compound  space group  system  functional  volume [Å3/atom]  observed
MnFe3Ni4  P2/m, #10  +0.75% (001) biaxial strain  MEAM (force field)  12  -
VNbN2  P-6m2, #187  +2% (11-20) biaxial strain  GGA-PBE  10  -
cubic perovskite CaHfO3  Pm-3m  at 1.5 GPa  GGA-PBEsol  13  -
HgZn2O3  R3, #146  +1.2% (0001) biaxial strain  vdW-DF-C09  14  -
nickel titanium  P-6m2, #187  at 7.5 gigapascals  EAM (force field)  14  TiNi (P21/m) at ambient pressure: volume = 13.64 Å³/atom (diffraction)
zincblende tantalum monocarbide  -  -  SevenNet-l3i5 (machine-learned potential)  14  TaC (Fm-3m): volume = 11.04 Å³/atom (diffraction)
rutile-type nickel(II) fluoride  -  -1.2% (001) biaxial strain  PET-OMat-S (machine-learned potential)  11  unstrained NiF2 (P42/mnm): volume = 11.11 Å³/atom (diffraction)
In3Al3PAs5  Cm, #8  -4.5% [001] uniaxial strain  GGA-PBEsol  24  -
PtCu3Al6  Pm, #6  +1% [001] uniaxial strain  PET-MAD-S 1.6 (machine-learned potential)  15  -
Hf2ZrNbO8  Pmm2, #25  -1% [100] uniaxial strain  GGA-PBEsol  11  -
ordered Ta0.2Nb0.8P  P-6m2, #187  -  PET-OMat-S (machine-learned potential)  16  -
ordered PbZr0.5Ti0.5O3  P4mm, #99  -  PET-OMat-S (machine-learned potential)  14  -
CdMg5O6  Cm  -  MACE-MPA-0 (machine-learned potential)  13  -
ordered Ba0.5Sr0.5TiO3  P4mm, #99  +3% (001) biaxial strain  CHGNet 0.3.0 (machine-learned potential)  13  -
Ga2AlN3  P3m1, #156  -  PBE+D4  11  -
Al2SeS  P3m1  P3m1 order with 0% unlike pairs  r2SCAN+D3(BJ)  23  -
δ-titanium dihydride  -  at 3 gigapascals  BLYP  7  TiH2 (Fm-3m) at ambient pressure: volume = 7.25 Å³/atom (diffraction)
Hf3C2  P63/mmc  -  PET-OMAD-S (machine-learned potential)  15  -
rutile magnesium fluoride  P42/mnm, #136  -  r2SCAN+D3(BJ)  11  volume = 10.87 Å³/atom (diffraction)
TaAsO5  Pnma  -  GGA-PBE  16  -
TlAlPAs  Pmm2, #25  -  GGA-PBEsol  25  -
wurtzite gallium(III) nitride  -  -0.5% [11-20] uniaxial strain  GFN1-xTB (tight binding)  13  unstrained GaN (P63mc): volume = 11.52 Å³/atom (diffraction)
W  Im-3m  -  r²SCAN  16  volume = 15.85 Å³/atom (diffraction)
ordered Bi2Se1.5Te1.5  Pm, #6  -  PBE+D3(BJ)  31  -
TlAlF4  P4/mmm  +1.5% uniaxial strain along [001]  PET-OMAD-S (machine-learned potential)  14  unstrained TlAlF4 (P4/mmm): volume = 14.23 Å³/atom (diffraction)
B20 ruthenium monosilicide  -  -  AM05  13  -
ScYN2  P4/mmm, #123  -  LDA  13  -
CdS  P63mc  -  PET-OMat-S (machine-learned potential)  26  CdS (F-43m): volume = 24.81 Å³/atom (diffraction)
6H-zinc sulphide  -  -  PET-OMAD-S (machine-learned potential)  19  ZnS (16-layer polytype, P63mc): volume = 19.78 Å³/atom (diffraction)
WTeO6  P4/mmm, #123  -  GGA-PBEsol  14  -
Ca2TiRuO6  P4/mmm  -  MACE-MPA-0 (machine-learned potential)  12  -
ScAlN2  P4/mmm  +2% biaxial strain in the (110) plane  PET-OMat-S (machine-learned potential)  10  -